Computed values

- Ir3LaMg2 [#191]: PBE mean atomic volume 18.9 Å3/atom
- H3InO3 [#9]: r2SCAN mean atomic volume 8.7 Å3/atom
- CsP2Tc2 [#139]: PBE mean atomic volume 23.0 Å3/atom
- BaCsInTe3 [#63]: r2SCAN+rVV10 mean atomic volume 43.8 Å3/atom
- BaPPd [#198]: r2SCAN mean atomic volume 23.9 Å3/atom
- Ba4N2O2Zn [#139]: r2SCAN+rVV10 mean atomic volume 21.6 Å3/atom
- inverse spinel Mg2O4Sn [#74]: r2SCAN+rVV10 mean atomic volume 11.4 Å3/atom
- Li2HfPtSb2 [P-4m2]: r2SCAN+rVV10 mean atomic volume 20.7 Å3/atom
- HgAlF5 [C2/c]: r2SCAN mean atomic volume 13.1 Å3/atom
- NiRhSr3 [#160]: r2SCAN+rVV10 mean atomic volume 35.0 Å3/atom
- SiTeTh [#164]: r2SCAN+rVV10 mean atomic volume 28.7 Å3/atom
- B6ScW2 [#191]: r2SCAN mean atomic volume 8.9 Å3/atom
- Po2Ra3S3Sc [#193]: r2SCAN+rVV10 mean atomic volume 33.6 Å3/atom
- BaTi2Rh2 [I4/mmm]: r2SCAN mean atomic volume 22.1 Å3/atom
- IrLaSn [#189]: PBE mean atomic volume 23.4 Å3/atom
- Ba3MgS3Te2 [#193]: r2SCAN+rVV10 mean atomic volume 29.9 Å3/atom
- spinel-type Li2MoO4: r2SCAN mean atomic volume 10.6 Å3/atom; vs experimental value: Li2MoO4 (R-3): volume 13.49 Å³/atom (150 K, diffraction)
- NaCl-type AsY: PBE mean atomic volume 24.7 Å3/atom; vs experimental value: volume 24.21 Å³/atom (diffraction)
- Na5C2H3Cl5 [#10]: LDA mean atomic volume 15.8 Å3/atom
- NiCuBe6 [P-6m2]: PBE mean atomic volume 8.7 Å3/atom
- KBaSrPt [P3m1]: r2SCAN+rVV10 mean atomic volume 48.5 Å3/atom
- 1T-LiS2Ti: PBE mean atomic volume 15.9 Å3/atom; vs experimental value: volume 16.03 Å³/atom (diffraction)
- LaCuAs2 [Fmm2]: r2SCAN mean atomic volume 20.9 Å3/atom
- NpSb [Fm-3m]: r2SCAN mean atomic volume 32.1 Å3/atom; vs experimental value: volume 30.58 Å³/atom (diffraction)
- BiLiO6W [#149]: r2SCAN+rVV10 mean atomic volume 11.0 Å3/atom
- AgGePd [#189]: PBEsol mean atomic volume 16.0 Å3/atom
- SbAsO4 [P21/m]: r2SCAN mean atomic volume 15.3 Å3/atom; vs experimental value: volume 14.65 Å³/atom (diffraction)
- La3AsS3 [Cc]: r2SCAN+rVV10 mean atomic volume 24.6 Å3/atom
- IrSb [#194]: r2SCAN mean atomic volume 19.5 Å3/atom
- rhombohedral GaLaO3 [#167], nonmagnetic calculation: r2SCAN mean atomic volume 11.8 Å3/atom; vs experimental value: GaLaO3 (R-3c): volume 11.91 Å³/atom (diffraction)
- Mg3O6Te [#146]: r2SCAN mean atomic volume 10.6 Å3/atom
- AgClO2Sr2 [#166]: r2SCAN mean atomic volume 22.2 Å3/atom